Experimentally, H2CdO2 (Cm) has a volume of 9.85 Å³/atom (diffraction). Within DFT-PBEsol, gamma-H₂CdO₂ is found to have a volume of 9.8 Å³ per atom.
SnIn₃AgAu [Pmm2] was studied in DFT-r2SCAN, where its volume equals 24.4 Å³ per atom.
In the lab, unstrained BaZnO2 (P3121) shows a volume of 17.00 Å³/atom (diffraction). barium zinc oxide [P3₁21] (uniaxial strain ∥ [11̄00]: -1%) was studied in Hartree-Fock, where its volume equals 17.6 Å³ per atom.
Al₈CdCaO₁₄ [C2] was studied in DFT (LDA), where its volume equals 12.0 Å³ per atom.
BaLa2Ir [R3m] was studied in DFT (LDA), where its volume equals 36.5 Å³ per atom.
Within DFT (LDA), AlGaP₂ [P3m1] (uniaxial strain ∥ [112̄0]: +1%) is found to have a volume of 20.2 Å³ per atom.
Within r²SCAN+SOC, AlTa₂C MAX phase is found to have a volume of 14.2 Å³ per atom.
Within DFT-PBEsol, AgSrGe₃ [I4mm] is found to have a volume of 21.4 Å³ per atom.
Within HISS+SOC, Ga₂Ni₄ScY [P6̄m2] is found to have a volume of 15.2 Å³ per atom.
Within PET-OMAD-S (machine-learned potential), AlGaO₃ [R32] is found to have a volume of 9.1 Å³ per atom.
Nb₂TaTi [Fm3̄m] was studied in DFT-r2SCAN, where its volume equals 17.9 Å³ per atom.
Within HSE06+D3, ScRhBr₆ [C2] is found to have a volume of 29.2 Å³ per atom.
Within vdW-DF-C09, RhNi2Al3 [P4/mmm] is found to have a volume of 12.4 Å³ per atom.
Within r²SCAN+D3(BJ)-ATM, Zr2TiSb [P4/mmm] is found to have a volume of 20.3 Å³ per atom.
Within DFT (LDA), Zn2GeSiSb2As2 [C2] is found to have a volume of 24.0 Å³ per atom.
Within vdW-DF2, BaHOBr [P6₃mc] is found to have a volume of 25.2 Å³ per atom.